## ordered Cs$_{0.5}$K$_{0.5}$Br (P-3m1, No. 164)
PET-OMat-S (machine-learned potential) results
B$_0$: 12 GPa

## BiNi (P6$_3$/mmc, No. 194), lattice fixed to that of BiPd
PBEsol results
electronic density of states near the Fermi level (within about 0.2 eV): 0.779 states/eV per atom
mean Fermi velocity ⟨v$_F$⟩: 5.215 10⁵ m/s
largest local spin magnetic moment μ$_{spin}$: 0.000 μ_B

## Ag$_3$CdSnZn$_3$ (Pmm2, No. 25)
PBE results
remark: doubtful: it includes the strain energy of another functional's geometry
ΔE$_f$: 0.1 eV per atom

## HfN$_3$VZr (P3m1, No. 156)
r2SCAN results
remark: doubtful
electronic density of states near the Fermi level (within about 0.2 eV): 0.499 states/eV per atom

## CdMgO$_4$Zn$_2$ (P3m1, No. 156)
HSE06@PBE results
calculated lowest direct bandgap: 1.820 eV

## AuCoSn$_2$ (P-3m1, No. 164), lattice fixed to that of CoCuSn$_2$
PBE results
electronic density of states near the Fermi level (within about 0.2 eV): 0.476 states/eV per atom
mean Fermi velocity ⟨v$_F$⟩: 7.007 10⁵ m/s

## BiKMg (P4/nmm, No. 129)
LDA results
remark: without LO-TO splitting
ω$_{max}$(Γ): 260 cm⁻¹

## O$_6$SnSr$_2$Zr (I4/m, No. 87), [001] axis strained uniaxially by -0.8%
PBEsol results
average lateral strain: 0.233 %

## Al$_7$As$_6$Ga$_2$P$_3$ (Cm, No. 8), [100] axis strained uniaxially by -3%
LDA results
m$_h$* (harmonic average over directions): 0.231 m_0

## CaO$_6$Ru$_2$Sr (I-42m, No. 121), [100] axis strained uniaxially by -1.5%
SevenNet-l3i5 (machine-learned potential) results
strain-induced change in total energy: 1.136 meV/atom
σ$_{uniaxial}$ (tensile > 0): -2.000 GPa

## ordered Sn$_{0.25}$Si$_{0.75}$ (P2$_1$/m, No. 11), lattice fixed to that of GeSi$_3$
PBEsol results
remark: doubtful
electronic density of states near the Fermi level (within about 0.2 eV): 0.177 states/eV per atom

## CaMgNb$_2$P$_4$ (P4/mmm, No. 123), lattice fixed to that of CaMgTi$_2$P$_4$
PBE results
c$_{44}$: 47.59 GPa
isotropic Poisson ratio (VRH): 0.266
speed of sound (longitudinal, polycrystalline): 6.651 km/s
speed of sound (shear waves, polycrystal): 3.753 km/s
elastic-constant Debye temperature T$_D$: 474.2 K

## Ba2Ti2Fe2As4O (I4/mmm), +1.2% biaxial strain in the (001) plane
PBE results
remark: doubtful
strain perpendicular to the (001) plane: -1.282 %

## BaCuH$_3$ (Pm-3m, No. 221)
r2SCAN results
calculated E$_{gap}$: 0.0 eV

## O$_6$TiY$_3$ (P-62m, No. 189), (0001) in-plane biaxial strain of +1%
HSE03 results
magnetic moment: 0.1 μB/atom

## ScInO3 (R32), at 2 GPa
optB88-vdW results
calculated lowest direct bandgap: 3.247 eV

## ordered Ti$_{0.5}$Zr$_{0.5}$O$_2$ (Cmmm, No. 65)
GW (G0W0@PBE) results
calculated E$_{gap}$: 3.6 eV
experiment: Ti0.5Zr0.5O2 (alloy, Pbcn): band gap 3.65 eV (diffuse reflectance at room temperature)

## zinc-blende InSb (F-43m), +1% biaxial strain in the (111) plane
HSE06 results
remark: doubtful: the gap is so narrow that the bands may be crossed or inverted
calculated E$_{gap}$: 0.0 eV
experiment: unstrained InSb (sphalerite, F-43m): band gap 0.17 eV (300 K, direct)

## ordered Sn$_{0.125}$Si$_{0.875}$C (Pm, No. 6), sheared by +3% between the [010] and [100] axes
SevenNet-0 (machine-learned potential) results
strain-induced change in total energy: 3.392 meV/atom
shear component of the stress tensor: 3.232 GPa

## GaInS$_3$ (R-3, No. 148), [0001] axis strained uniaxially by +1.5%
PBE results
mean atomic volume: 21 Å^3/atom

## Pb2TiSnO6 (Fm-3m)
PBE0 results
calculated lowest direct bandgap: 4.878 eV

## wurtzite BeO (P63mc), +0.8% uniaxial strain along [0001]
PBEsol results
static dielectric constant: 7
experiment: unstrained BeO (hexagonal, P63mc): static permittivity 6.4

## AuGe$_2$Pb$_2$ (Aea2, No. 41)
SevenNet-0 (machine-learned potential) results
lowest zone-center optical phonon frequency (negative if imaginary): 24.11 cm⁻¹

## Al$_2$NP (R3m, No. 160)
PET-OMat-S+D3(BJ) (machine-learned potential) results
c$_{44}$: 52.63 GPa

## SSe$_3$Te$_2$Zn$_6$ (P3m1, No. 156), external pressure of 4.5 GPa
PET-OMat-S (machine-learned potential) results
mean atomic volume: 23 Å^3/atom

## Ge$_2$La$_2$Mg (P4/mbm, No. 127)
PET-OMat-S (machine-learned potential) results
mean atomic volume: 26 Å^3/atom

## MgCdSe2 (P4mm)
rev-vdW-DF2 results
ΔE$_f$: -0.5 eV per atom

## AlGa$_2$Sb$_3$ (P6$_3$mc, No. 186)
PBE results
D$_{calc}$: 4.893 g/cm^3
mean distance to the closest neighbouring atom: 2.690 Å
lattice parameter a: 4.384 Å
unit-cell edge length c: 21.68 Å

## As$_3$Ga$_4$ (R-3m, No. 166)
PET-OMat-S (machine-learned potential) results
shear modulus (VRH average): 5.96 GPa
isotropic Young's modulus in the Voigt–Reuss–Hill (VRH) scheme: 17.24 GPa
c$_{11}$: 62.53 GPa
c$_{12}$: 47.60 GPa
c$_{13}$: 48.57 GPa
c$_{33}$: 62.19 GPa

## Fe$_3$Ti (P4/mmm, No. 123)
PBE results
remark: doubtful
lowest zone-center optical phonon frequency (negative if imaginary): 178.2 cm⁻¹

## AlGa$_2$P$_2$Sb (Imm2, No. 44)
PBEsol results
lattice parameter a: 4.011 Å
length of lattice vector b: 4.013 Å
unit-cell edge length c: 17.03 Å
D$_{calc}$: 4.244 g/cm^3
mean distance to the closest neighbouring atom: 2.425 Å
min. Ga–1NN distance: 2.393 Å

## BaZn2As2 (Pnma), +1.5% uniaxial strain along [100]
LDA results
mean atomic volume: 22 Å^3/atom
experiment: unstrained BaZn2As2 (Pnma): volume 23.19 Å³/atom (diffraction)